First-principles data

| compound | space group | case | theory | result | observed |
|---|---|---|---|---|---|
| Cs2TlMnCl6 | Fm-3m | - | MS2 | magnetic moment 0.40 μB/atom | - |
| SrCaRu2O6 | I-42m, #121 | - | LDA | N(E) within ~0.2 eV of EF 0.843 states/eV per atom | - |
| TiSn2S3Se3 | P3m1 | - | HSE06 | calculated Eg 0.92 eV | - |
| LaY3O6 | R3, #146 | under biaxial strain of +1.2% in the (0001) plane | PBE | calculated Eg 4.18 eV | - |
| La2AlGaO6 | R-3, #148 | under 20 GPa pressure | PBE | me* 1.12 m₀ | - |
| orthorhombic magnesium germanium nitride | - | under biaxial strain of +2% in the (100) plane | PET-MAD-S 1.6 (machine-learned potential) | volume 12.1 Å^3/atom | - |
| ilmenite-type manganese titanate | - | under biaxial strain of -4.5% in the (0001) plane | r2SCAN | calculated Eg (direct) 1.729 eV | - |
| BiSbCl6 | - | atomically thin sheet | PET-OMAD-S (machine-learned potential) | minimum optical phonon frequency ω_min at the Γ point (imaginary modes negative) -43.15 cm⁻¹ | - |
| ε-iron | - | under biaxial strain of +1.5% in the (0001) plane | MEAM (force field) | volume 12.0 Å^3/atom | unstrained Fe (Im-3m): volume 11.76 Å³/atom (298 K, diffraction) |
| wurtzite magnesium telluride | - | +4.5% biaxial strain parallel to (10-10), zero out-of-plane strain | GW (G₀W₀@PBE) | calculated Eg (direct) 3.139 eV | unstrained MgTe (β, wurtzite, P63mc): band gap 3.49 eV (direct) |
| Pb3ZnS3Se | Pm, #6 | - | r2SCAN | D_calc 5.804 g/cm3; mean nearest-neighbour distance 2.561 Å; lattice parameter along the a axis 6.252 Å; lattice parameter b 4.181 Å; c lattice constant 9.448 Å; conventional-cell β 92.92 degrees | - |
| SnGeO4 | P-3m1, #164 | +2% biaxial strain parallel to (0001), zero out-of-plane strain | LDA | strain energy 12.16 meV atom⁻¹; mean biaxial stress (tension positive) 7.821 GPa | - |